Crystal; Space group; Case; Method; Remark; Result; experimental value
Sn₂HfS₆; P3̄m1, #164; ε_biax = -2% in the (0001) plane; PBE+D3(BJ); -; volume 22 Å³/atom; -
ordered Sn₀.₂₅Si₀.₇₅; R3m, #160; -; PBE; -; "density 3.511 g/cm³; mean distance to the nearest neighbour 2.432 Å; lattice constant a 4.073 Å; lattice constant c 20.05 Å; mean distance from the Sn site to its 4 nearest neighbours 2.567 Å"; -
InH2F; P4/mmm; +0.75% uniaxial strain along [001]; optB86b-vdW; -; calculated band gap 0.0 eV; -
SiC; Cm, #8; -; PBE; -; "lattice constant a 17.11 Å; lattice constant b 2.965 Å; lattice constant c 4.357 Å; density 3.106 g/cm³; mean distance to the nearest neighbour 1.828 Å; β of the conventional cell 104.1 °"; SiC (4H, P63mc): density 3.22 g/cm³ (298 K, from lattice parameters)
WV₂S₆; -; free-standing 2D crystal; MACE-MPA-0 (machine-learned potential); -; formation energy -0.9 eV/atom; -
ordered Sn₀.₅Ge₀.₅; F4̄3m, #216; -; PET-OMat-S (machine-learned potential); -; bulk modulus 43 GPa; -
LaYCr₂O₆; R3, #146; -; PET-OMat-S (machine-learned potential); -; volume 12 Å³/atom; -
Li₄AgF₅; C2/m, #12; -; PBEsol; -; bulk modulus 57 GPa; -
Cu2CrO4; C2/c; -; r2SCAN; -; "density of states within about 0.4 eV of the Fermi level 0.480 states/eV per atom; spin polarisation near the Fermi level 77.75 %; largest spin moment on one atom 2.449 μB"; -
SrSi₆N₈; Imm2, #44; -; r2SCAN; -; hole mass (harmonic mean over directions) 1.506 m_e; -
TiO₂; Fd3̄m, #227; ε_biax = -1.5% in the (001) plane; PBE; without LO-TO splitting; highest zone-center phonon frequency 979 cm-1; unstrained TiO2 (rutile, P42/mnm): highest zone-centre phonon 826 cm⁻¹ (Raman-active B2g mode)
Cd4TeS3; P-43m; +0.8% uniaxial strain along [111]; PBE; -; hole mass (harmonic mean over directions) 0.235 m_e; -
WS₂; -; free-standing 2D crystal; r2SCAN; without LO-TO splitting; highest zone-center phonon frequency 437 cm-1; -
ordered AlSe₀.₅S₀.₅; P6̄m2, #187; -; PBE+D3; -; calculated band gap 1.3 eV; -
IrPtO4; P-3m1; +1.6% biaxial strain in the (0001) plane; PBE+D3(BJ); doubtful; energy relative to the unstrained cell 8.165 meV/atom; -
SrMoO₂S; P4/mmm, #123; -; r2SCAN; -; density of states within about 0.2 eV of the Fermi level 0.480 states/eV per atom; -
GaAlS3; Cc; -1.5% biaxial strain in the (001) plane; GLLB-SC; -; calculated band gap 4.1 eV; -
Si-III; -; -; GFN1-xTB (tight binding); -; lowest optical phonon at the zone centre (negative if imaginary) 141.8 cm⁻¹; -
ordered In₀.₂₅Al₀.₇₅P; P3m1, #156; ε_biax = +2% in the (112̄0) plane; PBE; -; mean electron effective mass 0.42 m_e; -
Hf₂VMoSi₄; Pmmm, #47; -; TPSS; -; density of states within about 0.2 eV of the Fermi level 0.792 states/eV per atom; -
Mn₂PtPd₅; P4/mmm, #123; -; PET-OMat-S (machine-learned potential); -; volume 15 Å³/atom; -
CaCr₄S₈; R3̄m, #166; spin-restricted; LDA; -; volume 18 Å³/atom; -
Nb₃Mo₃Al₂; R32, #155; -; LDA; -; density of states within about 0.2 eV of the Fermi level 0.941 states/eV per atom; -
NaCl-type ScBi; -; +1% [111] uniaxial strain, lateral dimensions fixed; PBEsol; -; "density of states within about 0.2 eV of the Fermi level 0.199 states/eV per atom; mean Fermi velocity 6.394 10⁵ m/s; energy relative to the unstrained cell 0.722 meV/atom; uniaxial stress, positive in tension 0.935 GPa"; -
zinc-blende AlN; -; under uniaxial strain of +2% in the [001] direction; r2SCAN; without LO-TO splitting; highest zone-center phonon frequency 665 cm-1; AlN (F-43m): highest zone-centre phonon 646 cm⁻¹ (film, infrared spectroscopic ellipsometry)
Sn₄HfGe₃; P3m1, #156; -; SevenNet-l3i5 (machine-learned potential); -; bulk modulus 55 GPa; -
NaMgF₃; Pnma, #62; +2.25% biaxial strain in (001), no Poisson relaxation; r2SCAN; -; calculated band gap 7.7 eV; -
Al₁₂Sb₃PAs₈; Cm, #8; ε_biax = +1.5% in the (001) plane; PBE; -; volume 25 Å³/atom; -
FeCo₇; Pmm2, #25; -; PBE; -; volume 11 Å³/atom; -
15R-ZnS; -; -; PBE+D3(BJ); -; calculated band gap 2.2 eV; ZnS (sphalerite, F-43m): band gap 3.54 eV (298 K)
NiAs-type CrAs; -; -; PBEsol; -; net magnetic moment 1.1 μB/atom; CrAs (zincblende, F-43m): saturation moment per atom 1.5 μB (film, 300 K, epitaxial on GaAs(001), field in plane, SQUID magnetometry)
FeCoPtNi₅; P4/mmm, #123; under uniaxial strain of -1.2% in the [110] direction; PBE; -; net magnetic moment 1.0 μB/atom; -